{"formula": "Gd3ScMo6O24", "sg": "P1", "xc": "HSE06 hybrid DFT", "theoretical minimum vertical gap between the valence and conduction bands [eV]": 4.64, "theoretical band gap in the presence of spin-orbit coupling [eV]": 4.62}
{"formula": "KZnP", "sg": "P63/mmc", "xc": "HSE06 hybrid DFT", "theoretical minimum vertical gap between the valence and conduction bands [eV]": 1.67}
{"formula": "collinsite (Ca2Mg(PO4)2·2H2O)", "xc": "HSE06 hybrid DFT", "theoretical minimum vertical gap between the valence and conduction bands [eV]": 7.61}
{"formula": "TlGaTe2", "sg": "I4/mcm", "xc": "HSE06 hybrid DFT", "theoretical minimum vertical gap between the valence and conduction bands [eV]": 1.01, "theoretical band gap in the presence of spin-orbit coupling [eV]": 0.81, "ρ [g/cm³]": 6.92, "energy relative to competing phases [meV per atom]": -69, "experiment": "band gap 1.2 eV (indirect)"}
{"formula": "chalcopyrite MgSnP2", "xc": "HSE06 hybrid DFT", "theoretical minimum vertical gap between the valence and conduction bands [eV]": 2.15}
{"formula": "PbNb2O6", "sg": "C2/c", "xc": "HSE06 hybrid DFT", "theoretical minimum vertical gap between the valence and conduction bands [eV]": 4.00}
{"formula": "zinc-blende GaN", "sg": "F-43m", "xc": "HSE06 hybrid DFT", "theoretical minimum vertical gap between the valence and conduction bands [eV]": 2.97, "theoretical band gap in the presence of spin-orbit coupling [eV]": 2.96, "experiment": "band gap 3.3 eV (zincblende, low temperature), band gap 3.3 eV (cubic)"}
{"formula": "Zn2SiO4", "sg": "Pbca", "xc": "r2SCANh", "theoretical minimum vertical gap between the valence and conduction bands [eV]": 4.35, "ρ [g/cm³]": 4.62, "energy relative to competing phases [meV per atom]": 47, "experiment": "Zn2SiO4 (willemite, R-3): band gap 5.4 eV, density 4 g/cm³ (specific gravity of mineral)"}
{"formula": "Ba3Ga2N4", "sg": "Pnna", "xc": "HSE06 hybrid DFT", "theoretical minimum vertical gap between the valence and conduction bands [eV]": 2.79, "theoretical band gap in the presence of spin-orbit coupling [eV]": 2.67}
{"formula": "Sr2(O2)F2", "sg": "C2/m", "xc": "HSE06 hybrid DFT", "theoretical minimum vertical gap between the valence and conduction bands [eV]": 5.34}
{"formula": "Bi4MgTe7", "sg": "P-3m1", "xc": "HSE06 hybrid DFT", "theoretical minimum vertical gap between the valence and conduction bands [eV]": 0.99, "theoretical band gap in the presence of spin-orbit coupling [eV]": 0.08}
{"formula": "Ag2Hf(PO4)2", "sg": "P-3", "case": "no spin", "xc": "r2SCANh", "theoretical minimum vertical gap between the valence and conduction bands [eV]": 3.74, "ρ [g/cm³]": 5.17}
{"formula": "ordered CuAlTe1.5S0.5", "sg": "C2", "xc": "HSE06 hybrid DFT", "theoretical minimum vertical gap between the valence and conduction bands [eV]": 2.05, "theoretical band gap in the presence of spin-orbit coupling [eV]": 1.93}
{"formula": "cinnabar HgTe", "xc": "HSE06 hybrid DFT", "theoretical minimum vertical gap between the valence and conduction bands [eV]": 1.10, "experiment": "HgTe (F-43m): band gap 0 eV (a semimetal, at an unstated temperature)"}
{"formula": "fergusonite-type NdTaO4", "xc": "HSE06 hybrid DFT", "remark": "4f levels left out", "theoretical minimum vertical gap between the valence and conduction bands [eV]": 5.87}
{"formula": "BaP2", "sg": "P21/c", "xc": "HSE06 hybrid DFT", "theoretical minimum vertical gap between the valence and conduction bands [eV]": 1.14, "theoretical band gap in the presence of spin-orbit coupling [eV]": 1.14}
{"formula": "triclinic KGdMo2O8", "xc": "r2SCAN+U", "theoretical minimum vertical gap between the valence and conduction bands [eV]": 3.88}
{"formula": "CaZrGeO5", "sg": "P-1", "xc": "HSE06 hybrid DFT", "theoretical minimum vertical gap between the valence and conduction bands [eV]": 5.71, "theoretical band gap in the presence of spin-orbit coupling [eV]": 5.70}
{"formula": "Sc6IrO12", "sg": "R-3", "xc": "r2SCAN meta-GGA", "theoretical minimum vertical gap between the valence and conduction bands [eV]": 0.97}
{"formula": "Nb2O5", "sg": "C2/m", "xc": "HSE06 hybrid DFT", "theoretical minimum vertical gap between the valence and conduction bands [eV]": 4.29, "ρ [g/cm³]": 3.55, "energy relative to competing phases [meV per atom]": 84, "experiment": "Nb2O5 (orthorhombic, Pbam): band gap 3.5 eV; Nb2O5 (phase not stated): density 4.5 g/cm³"}
{"formula": "InSiSe3", "sg": "P-31m", "xc": "HSE06 hybrid DFT", "theoretical minimum vertical gap between the valence and conduction bands [eV]": 1.98, "theoretical band gap in the presence of spin-orbit coupling [eV]": 1.46}
{"formula": "SrAl4O7", "sg": "C2/c", "xc": "HSE06 hybrid DFT", "theoretical minimum vertical gap between the valence and conduction bands [eV]": 5.54, "theoretical band gap in the presence of spin-orbit coupling [eV]": 5.54, "ρ [g/cm³]": 3.25, "energy relative to competing phases [meV per atom]": 1, "experiment": "SrAl4O7 (C2/c): optical gap 5.11 eV (powder, doped with 15% Dy3+, combustion synthesis, UV absorption); SrAl4O7 (β, orthorhombic, Cmme): density 4.84 g/cm³ (single crystal, X-ray density, phase prepared at high pressure)"}
{"formula": "Cu2ZnSiTe2Se2", "sg": "C2", "xc": "HSE06 hybrid DFT", "theoretical minimum vertical gap between the valence and conduction bands [eV]": 1.48}
{"formula": "Ba5V5O14", "sg": "Cm", "xc": "r2SCAN+rVV10", "theoretical minimum vertical gap between the valence and conduction bands [eV]": 0.31}
{"formula": "Bi2MgO5", "sg": "Pbca", "xc": "HSE06 hybrid DFT", "theoretical minimum vertical gap between the valence and conduction bands [eV]": 1.68}
{"formula": "cubic GeTe", "sg": "Fm-3m", "xc": "r2SCANh", "theoretical minimum vertical gap between the valence and conduction bands [eV]": 0.41, "ρ [g/cm³]": 6.27, "energy relative to competing phases [meV per atom]": 81, "experiment": "density 6.14 g/cm³ (halite)"}
{"formula": "ZrSiTe4", "sg": "Cmc21", "xc": "HSE06 hybrid DFT", "theoretical minimum vertical gap between the valence and conduction bands [eV]": 0.78, "theoretical band gap in the presence of spin-orbit coupling [eV]": 0.62}
{"formula": "SrGa2Ge2O8", "sg": "C2/c", "xc": "HSE06 hybrid DFT", "theoretical minimum vertical gap between the valence and conduction bands [eV]": 5.18}
{"formula": "CaScTi(PO4)3", "sg": "R3c", "xc": "r2SCAN+U", "theoretical minimum vertical gap between the valence and conduction bands [eV]": 2.90}
{"formula": "MgZrO3", "sg": "R3c", "xc": "HSE06 hybrid DFT", "theoretical minimum vertical gap between the valence and conduction bands [eV]": 6.53, "theoretical band gap in the presence of spin-orbit coupling [eV]": 6.49, "ρ [g/cm³]": 4.75, "energy relative to competing phases [meV per atom]": 42}
{"formula": "CdIn2GeAs4", "sg": "I-42m", "xc": "HSEsol", "theoretical minimum vertical gap between the valence and conduction bands [eV]": 0.47, "theoretical band gap in the presence of spin-orbit coupling [eV]": 0.38, "ρ [g/cm³]": 5.69, "energy relative to competing phases [meV per atom]": 6}
{"formula": "SrSn2O3", "sg": "Pcca", "xc": "HSE06 hybrid DFT", "theoretical minimum vertical gap between the valence and conduction bands [eV]": 3.00}